First-principles data

Calculations on ZrCoSi (Pnma) with DFT-r2SCAN yield a ΔEf of -0.8 eV per atom.
Calculations on L21 Co2NbGa with DFT-r2SCAN yield a volume per atom of 13 A^3/atom. In experiments on it, the volume is 13.17 Å³/atom (diffraction).
With r²SCAN+rVV10, we obtain for MgCd2ZnS4 (I-42m) a bulk modulus of 66 GPa.
Calculations on the (111) face of ThMgAu2 (Fm-3m) with DFT-r2SCAN yield a WF of 3.7 eV.
Calculations on Cs2NaGdI6 (Fm-3m) with DFT-r2SCAN (remark: the magnetic order is undecided) yield a largest local moment of 7.00 μB, a magnetization of 0.17 T and a FM stabilisation energy against the most favourable competing order of 0.0 meV per magnetic atom.
Calculations on MnCo7 (Fm-3m) with r²SCAN with the RPA's correction yield a RPA-corrected mean E_vac for a set of vacancies of 1.51 eV.
Calculations on Ga7Ti8IrF48 (P-1) with r²SCAN+U yield a volume per atom of 12 A^3/atom.
Calculations on the (11-20) face of α-trigermanium tetranitride with DFT-r2SCAN (remark: may be polar) yield a surface energy γ of 2.1 J m-2.
With DFT-r2SCAN, we obtain for the neutral point defect V(In) in AgCuIn2Sn2S8 (Imm2) (In-rich limit) an energy of formation of 4.5 eV.
With DFT-r2SCAN, we obtain for Cu2HgO4 (P-1) a G of 21 GPa and a Young's modulus of elasticity of 55 GPa.
Calculations on Cu48AlSn15 (Fmm2) with DFT-r2SCAN yield a magnetic moment of 0.0 μB/atom.
With r²SCAN+rVV10, we obtain for the neutral point defect V(Te) in Cd2ZnTe3 (Cc) a M_tot(with vacancy) − M_tot(pristine) of 0.00 μB.
With derived from HSE06, and from the study of doping limits (r²SCAN, against HSE06's band edges), we obtain for ordered In0.5Ga0.5As0.5P0.5 (R3m) a Fermi energy range ΔEF between the two doping limits of 2.09 eV.
Calculations on PrMgIn (P-62m) with DFT-r2SCAN yield a ΔEf of -0.5 eV per atom.
Calculations on DyFe4Al8 (I4/mmm) with DFT-r2SCAN (remark: 4f moments left out) yield a largest local moment of 1.99 μB, a magnetization of 0.43 T, a magnitude of the spin polarisation P at the Fermi energy of 46 % and a FM stabilisation energy against the most favourable competing order of 5 meV per magnetic atom.
Calculations on Li2ReBr6 (C2/m) (scheme: MBD-FI, parts: layers) with HSE06+TS (on r²SCAN+rVV10's structures) (remark: unreliable with an alkali metal) yield a HSE06+TS exfoliation energy of 17.3 meV/Å^2.
Calculations on the (10-14) surface of Th2CN (R-3m) with DFT-r2SCAN yield a surface energy γ of 1.0 J m-2.
With DFT-r2SCAN, we obtain for the (01-18) surface of YZrCo7 (R-3m) a surface energy γ of 2.2 J m-2.
Calculations on the (10-1) face of Sr3In2UO9 (P21/c) with DFT-r2SCAN yield a surface energy γ of 1.1 J m-2.
With HSE06 with spin-orbit coupling where it matters, at 300 K, we obtain for Ag2HgGeSe2S2 (C2) a HSE06 density-of-states hole mass mdh of 0.85 mₑ.
Calculations on cubic pyrochlore scandium digermanate with derived from a search for surface states (r²SCAN) yield a fraction of the bulk semilocal band gap retained at the surface of 69 %.
Calculations on the (201) face of HfTaC (Pnma) with DFT-r2SCAN yield a surface energy γ of 2.7 J m-2.
With DFT-HSE06, we obtain for Li2SiOS2 (Cmc21) a ΔEf of -1.7 eV per atom.
Calculations on ordered PbZr0.75Ti0.25O3 (I4mm) with DFT-HSE06 yield a theoretical Eg of 3.3 eV.
Calculations on Cu4Sn7S16 (R3m) with r²SCAN+rVV10 yield a theoretical Eg of 0.0 eV. In experiments on Cu4Sn7S16 (trigonal, R-3m), the band gap is 0.8 eV.
With DFT-r2SCAN, we obtain for CaBi2O4 (C2/m) a density ρ of 7.15 g/cm³, a formation energy with respect to competing phases of 27 meV atom⁻¹ and an E_coh of 4.42 eV per atom.
With DFT-r2SCAN, we obtain for the (123) face of NaSr5Tl6 (Immm) a surface energy γ of 0.6 J m-2.
With r²SCAN+rVV10, we obtain for Hg8Zn3MoTe12 (P1) a volume per atom of 33 A^3/atom.
With r²SCAN, against HSE06's band edges, we obtain for As on Ga's site in Sr5Ga6O14 (P21/c) a donor level below the CBM of 1.78 eV and a deepest defect transition level, from the nearer of the VBM and CBM of 1.78 eV.
Calculations on the (110) face of ordered Mg0.5Hg0.5S (I-42d) with r²SCAN+rVV10 yield an ionization energy (IE) calculated with a semilocal XC functional of 6.35 eV and an E_vac − E_CBM (semilocal DFT) of 4.66 eV.
With r²SCAN+rVV10, we obtain for Ca3Al3N5 (P-1) a bulk modulus of 125 GPa.
Calculations on Ti2B (R-3m) with DFT-r2SCAN yield a volume per atom of 14 A^3/atom.